Computed values

LaAuZn₂Si in Imm2, on the lattice of LaAuZn2Ge / DFT (PBEsol) / density of states N(E) averaged over approximately E_F ± 0.2 eV 0.359 states/eV per atom / isotropically averaged Drude plasma energy 4.740 eV / direction-averaged resistivity scaling figure of merit (ρ_0λ) 15.62 10⁻¹⁶ Ω m²
ordered MoS₀.₅Se₁.₂₅Te₀.₂₅ in P3m1 / GFN1-xTB (tight binding) (remark: doubtful: it relaxed to a cell whose proportions differ from the given one's by over 8%) / Hill-averaged shear modulus G_H 21.75 GPa / E_Hill 56.27 GPa / elastic constant C11 82.00 GPa / elastic constant C12 13.06 GPa / elastic constant C13 32.45 GPa / elastic constant C33 96.75 GPa
BeO in Pm3̄n / DFT (PBEsol) (remark: without LO-TO splitting) / highest-frequency Γ mode without LO–TO splitting 1020 1/cm; vs experiment: BeO (bromellite, P63mc): highest zone-centre phonon 1097 cm⁻¹ (Raman)
Ag₂GeMoN₄ in I4̄ / DFT (PBEsol) / lowest Γ-point phonon frequency excluding acoustic modes (imaginary reported as negative) 49.98 1/cm
Cs₂SiF₆ in Fm3̄m / DFT (PBEsol) (remark: without LO-TO splitting) / highest-frequency Γ mode without LO–TO splitting 710 1/cm; vs experiment: highest zone-centre phonon 723 cm⁻¹ (powder, infrared absorption in Nujol mull)
Zn6S2TeSe3 in P1, +0.75% uniaxial strain along [001] / DD-RSH-CAM / calculated bandgap energy 2.93 eV
alpha-Ga₂O₃ in R3̄c, +1.5% uniaxial strain along [1-100] / DFT (PBEsol) / ε_s 15.4; vs experiment: Ga2O3 (alpha, corundum, R-3c): static permittivity 12.14 (film, in the basal plane, 300 K, infrared ellipsometry with LST relation)
In5N2PAs2 in R3m / DFT-LDA (remark: doubtful: it includes the strain energy of another functional's geometry) / formation energy from the elements 0.00 eV/atom
CsLi₂P in R3̄m / rSCAN / calculated minimum direct energy gap 0.904 eV
HfTiSi in P-62m / r2SCAN meta-GGA / formation energy from the elements -0.80 eV/atom
MgO₂ in Immm / r2SCAN meta-GGA / V/N 9.4 Å3/atom
NaLi₃TiS₄ in P4̄3m / PET-MAD-S 1.6 (machine-learned potential) / V/N 22.9 Å3/atom
ordered Zr₀.₅Ti₀.₅VSi in P4mm / HSE06 hybrid DFT (remark: without LO-TO splitting) / highest-frequency Γ mode without LO–TO splitting 413 1/cm
CuAsO₄ in I4̄ / DFT (PBEsol) / electron effective mass 2.86 mₑ
In₅Sb₃Se₃ in Pmm2 / DFT-LDA / V/N 32.2 Å3/atom
Ti2IrGe5 in C222 / HSE06 hybrid DFT / density of states N(E) averaged over approximately E_F ± 0.2 eV 0.354 states/eV per atom
Ag₂ScInBr₆ in R3 / DFT (PBEsol) / elastic constant C13 24.75 GPa / elastic constant C33 40.87 GPa / elastic constant C44 7.28 GPa / Poisson's ratio (Hill) 0.398 / v_L (polycrystal) 2.760 km/s / transverse sound velocity v_t of the polycrystalline aggregate 1.134 km/s
ordered Rb₀.₅K₀.₅CuSe in P3̄m1 / optPBE-vdW / elastic constant C33 44.90 GPa / elastic constant C44 16.54 GPa / Poisson's ratio (Hill) 0.237 / v_L (polycrystal) 3.840 km/s / transverse sound velocity v_t of the polycrystalline aggregate 2.255 km/s / Θ_D (elastic) 250.9 K
ReRh₂ in Cmcm / optB88-vdW / formation energy from the elements -0.18 eV/atom
SrAgNiZn in R3m / HISS+SOC / calculated bandgap energy 0.00 eV
NaAgC₂ in P4/mmm / vdW-DF2 / formation energy from the elements 0.04 eV/atom
ZrTiNiSi₃ in Amm2 / r²SCAN-L / calculated bandgap energy 0.00 eV
Sc₂In₂YN₅ in R3m / HSE06 hybrid DFT / lowest Γ-point phonon frequency excluding acoustic modes (imaginary reported as negative) 80.88 1/cm
ordered SnS₀.₅Te₁.₅ in Cm / rVV10 / lowest Γ-point phonon frequency excluding acoustic modes (imaginary reported as negative) 30.67 1/cm